Calculated properties

## TlMgScI2Br4 [C2]
r2SCAN results
calculated band gap Eg: 3.10 eV

## Hf2TaIr [P4/mmm], at the lattice parameters of Hf2TaNi
HSE06 results
calculated band gap Eg: 0.00 eV

## VRhSn [F-43m]
r2SCAN results
calculated band gap Eg: 0.63 eV

## RhPd5 [P4/mmm]
HSE06 results
calculated band gap Eg: 0.00 eV

## MgAlNS [P4/mmm]
WC results
calculated band gap Eg: 0.27 eV

## ScIr2CuB2 [Cmmm]
HSE06 results
calculated band gap Eg: 0.00 eV

## HfPt2Se5Te [Cm]
LDA results
calculated band gap Eg: 0.37 eV

## K4Au4Se3S [Pm]
HSE06 results
calculated band gap Eg: 2.85 eV

## B2PAs [P-4m2], at 12 GPa
HSE06 results
calculated band gap Eg: 1.72 eV

## NbSe3S8 [C2]
PBEsol+DMFT results
calculated band gap Eg: 0.00 eV

## MoP [P-6m2], (11-20) biaxial strain, ε = +1.5%
HSE03 results
calculated band gap Eg: 0.00 eV
measured: unstrained MoP (P-6m2): band gap = 0 eV (a metal, no gap)

## As3S3O2 [I4/mmm]
TASK results
calculated band gap Eg: 0.00 eV

## Ta4ZrNbW2Co4 [Amm2], (001) biaxial strain, ε = +0.75%
HSE06 results
calculated band gap Eg: 0.00 eV

## L12 Fe3Pt [Pm-3m]
AM05 results
calculated band gap Eg: 0.00 eV

## CuAl3N2S2 [P-4m2]
PBEsol results
calculated band gap Eg: 0.76 eV

## BiPSe3 [R3m], at 3 GPa
HSE06+D3(BJ) results
calculated band gap Eg: 0.49 eV

## Ta2P3 [P-6m2], on the lattice of Mo2P3
mBEEF results
calculated band gap Eg: 0.00 eV

## CsBrCl2 [P63/mmc]
HISS results
calculated band gap Eg: 4.51 eV

## Ca2SF2 [P-3m1]
HSEsol results
calculated band gap Eg: 4.67 eV

## PtPd2 [Cmcm], at the lattice parameters of PtNi2
HSE03 results
calculated band gap Eg: 0.00 eV

## TaMoGe2Si2 [Amm2]
r2SCAN results
calculated band gap Eg: 0.00 eV

## MgRhPdGa [F-43m]
HSE12s results
calculated band gap Eg: 0.00 eV

## Mg2CdZn2Se5 [R3m], +1.5% biaxial strain in the (0001) plane
DD-r²SCANH results
calculated band gap Eg: 2.75 eV

## Zn3InAlSe6 [R3]
PBEsol+D3(BJ) results
calculated band gap Eg: 1.25 eV